Computed values

1. Cu$_4$Si (Im-3m, cubic): PET-MAD-S 1.6 (machine-learned potential) V/N 15 A^3/atom
2. Mg2ZnCdIn2 (P-4m2): r²SCAN+D4 V/N 23 A^3/atom
3. Gd$_3$RbTl$_2$S$_6$ (C2/m, monoclinic): PET-OMat-S (machine-learned potential) V/N 27 A^3/atom
4. HgNi (Pm-3m, cubic): HISS V/N 15 A^3/atom [experiment: HgNi (P4/mmm): volume 13.99 Å³/atom (diffraction)]
5. Cs2SnGeF2Br4 (Pm): DFT (LDA) V/N 28 A^3/atom
6. YHBrI (P63mc), at 3 GPa: rVV10 V/N 23 A^3/atom
7. rock-salt YN (Fm-3m): WC V/N 14 A^3/atom [experiment: volume 14.65 Å³/atom (diffraction)]
8. ε-indium(III) sulfide: vdW-DF V/N 24 A^3/atom [experiment: volume 21.83 Å³/atom (diffraction)]
9. ZrTi2O (Cmmm): BLYP V/N 15 A^3/atom
10. H$_3$OCl (R3m, rhombohedral): SevenNet-l3i5+D3(BJ) (machine-learned potential) V/N 12 A^3/atom
11. yttrium(III) sulfide (Y$_2$S$_3$) (C2/c, monoclinic): r²SCAN+D3(BJ) V/N 25 A^3/atom [experiment: Y2S3 (P21/m): volume 23.57 Å³/atom (293 K, diffraction)]
12. 10H-SiC (P3m1), +1% biaxial strain in the (10-10) plane: PET-OMat-S (machine-learned potential) V/N 11 A^3/atom [experiment: unstrained SiC (P3m1): volume 10.34 Å³/atom (diffraction)]
13. FrYO2 (P63/mmc): DFT (LDA) V/N 18 A^3/atom
14. Al$_4$PAs$_3$ (I-42m, tetragonal): WC V/N 23 A^3/atom
15. ZnGePAs (R3m): OFR2 V/N 21 A^3/atom
16. Ti$_2$Rh$_4$SiGe (Cmmm, orthorhombic), +1.5% biaxial strain in the (001) plane: HISS V/N 14 A^3/atom
17. Ag$_2$Pd$_3$Sn$_2$ (R3m, rhombohedral): DFT (LDA) V/N 17 A^3/atom
18. MgZn$_2$O$_3$ (I-4m2, tetragonal), -0.75% biaxial strain in the (110) plane: DFT-PBEsol V/N 12 A^3/atom
19. SrTiPt$_2$Ga (I-4m2, tetragonal), -0.5% biaxial strain in the (001) plane: DFT-r2SCAN V/N 20 A^3/atom
20. CrAlH6 (R-3, no. 148): DFT-PBEsol V/N 8 A^3/atom
21. VZr$_2$TiN$_4$ (Cmmm, orthorhombic): MACE-MPA-0 (machine-learned potential) V/N 11 A^3/atom
22. K$_2$CaIBr$_3$ (Cm, monoclinic): MACE-MPA-0 (machine-learned potential) V/N 37 A^3/atom
23. MgCdZn$_2$S$_4$ (P-42m, tetragonal), -2% biaxial strain in the (001) plane: DFT-r2SCAN V/N 21 A^3/atom
24. NaMgBi (R-3m, rhombohedral): DFT-PBEsol V/N 30 A^3/atom
25. VTaCSe$_2$ (P3m1, trigonal), +1.5% biaxial strain in the (11-20) plane: r²SCAN+D3(BJ) V/N 16 A^3/atom
26. CoPt$_4$ (I4/m, tetragonal): MACE-MPA-0 (machine-learned potential) V/N 15 A^3/atom
27. BaSrLa2Zn4Si4 (C2/m): PET-OMat-S (machine-learned potential) V/N 24 A^3/atom
28. InGa$_4$AsSb$_4$ (R3m, rhombohedral): DFT-r2SCAN V/N 29 A^3/atom
29. antifluorite distrontium silicide: PET-OMat-S (machine-learned potential) V/N 37 A^3/atom [experiment: Sr2Si (Pnma): volume 33.35 Å³/atom (diffraction)]
30. W2CoPt (Pmm2): DFT-HSE06 V/N 14 A^3/atom
31. WRu$_2$Ni (P4/mmm, tetragonal): HSE03 V/N 13 A^3/atom
32. CdCu$_2$SiSe$_4$ (I-42m, tetragonal): r²SCAN+rVV10 V/N 22 A^3/atom